Simulation summary

Compound & Symmetry & System & Method & Remark & Top optical phonon [cm⁻¹] & experiment \\
\hline
SnSi & Pmma & - & GFN1-xTB (tight binding) & without LO-TO splitting & 461 & - \\
ε-FeSi & - & at 4 GPa & PBE & without LO-TO splitting & 478 & FeSi (cubic, P213) at ambient pressure: highest zone-centre phonon = 466 cm⁻¹ (single crystal, 20 K, infrared reflectivity with Kramers-Kronig analysis) \\
Hf2CSi & Pmmn & - & PET-OMat-S (machine-learned potential) & without LO-TO splitting & 594 & - \\
3C-SiC & F-43m & +1.2% uniaxial strain along [001] & MACE-MPA-0 (machine-learned potential) & without LO-TO splitting & 741 & unstrained SiC (3C (zinc blende), F-43m): highest zone-centre phonon = 797.5 cm⁻¹ (292 K, FTIR reflectance) \\
rutile SnO2 & P4_2/mnm & -1% biaxial strain in the (001) plane & PBE+D3(BJ) & without LO-TO splitting & 722 & unstrained SnO2 (rutile, P42/mnm): highest zone-centre phonon = 779.5 cm⁻¹ (powder, 80 K, Raman spectroscopy) \\
zinc-blende GaBi & - & -2% biaxial strain in the (110) plane & PET-MAD-S 1.6 (machine-learned potential) & without LO-TO splitting & 197 & - \\
cubic Rb2SiF6 & Fm-3m & +0.5% uniaxial strain along [001] & r²SCAN & without LO-TO splitting & 726 & unstrained Rb2SiF6 (Fm-3m): highest zone-centre phonon = 732 cm⁻¹ (powder, infrared absorption in Nujol mull) \\
Ag6InSi & P4/mmm & - & PET-OMAD-S (machine-learned potential) & without LO-TO splitting & 193 & - \\
BAs & P6_3/mmc & +3% biaxial strain in the (0001) plane & r²SCAN+rVV10 & without LO-TO splitting & 741 & unstrained BAs (zinc blende, F-43m): highest zone-centre phonon = 698 cm⁻¹ (single crystal, 294 K, Raman spectroscopy) \\
CdCl2-type NiCl2 & R-3m & - & r²SCAN+rVV10 & without LO-TO splitting & 277 & - \\
Al4PAs2Sb & Pmm2 & - & MACE-MPA-0 (machine-learned potential) & without LO-TO splitting & 383 & - \\
B2 YZn & Pm-3m & - & PBE & without LO-TO splitting & 138 & - \\
Al2AsSb & P-4m2 & +2% biaxial strain in the (001) plane, other dimensions held & MACE-MPA-0 (machine-learned potential) & without LO-TO splitting & 295 & - \\
Ti2MoNi & Fm-3m & - & PBEsol & without LO-TO splitting & 270 & - \\
ZrSi5C6 & P3m1 & - & PET-OMat-S (machine-learned potential) & without LO-TO splitting & 876 & - \\
Bi3Sb & R3m & - & PET-OMAD-S (machine-learned potential) & without LO-TO splitting & 128 & - \\
GaAlP2 & Cm & +1.6% biaxial strain in the (001) plane & PBEsol & without LO-TO splitting & 426 & - \\
ZnGaAlSe4 & I-4 & - & LDA & without LO-TO splitting & 375 & - \\
SnSi3 & P-4m2 & +3% biaxial strain in the (001) plane & PBE & without LO-TO splitting & 418 & - \\
zinc-blende SiGe & F-43m & -1.2% biaxial strain in the (110) plane & PBE & without LO-TO splitting & 412 & Si0.5Ge0.5 (diamond-type random alloy, Fd-3m): highest zone-centre phonon = 490 cm⁻¹ (film, 300 K, Raman scattering) \\
hcp Cu & P6_3/mmc & - & EAM (force field) & without LO-TO splitting & 263 & - \\
BP & P-6m2 & +1% biaxial strain in the (0001) plane & LDA & without LO-TO splitting & 956 & unstrained BP (zinc blende, F-43m): highest zone-centre phonon = 794 cm⁻¹ (300 K, Raman scattering) \\
In3Ga2N5 & Cm & - & GFN1-xTB (tight binding) & without LO-TO splitting & 475 & - \\
Ag2PdO2 & Immm & - & r²SCAN & without LO-TO splitting & 474 & - \\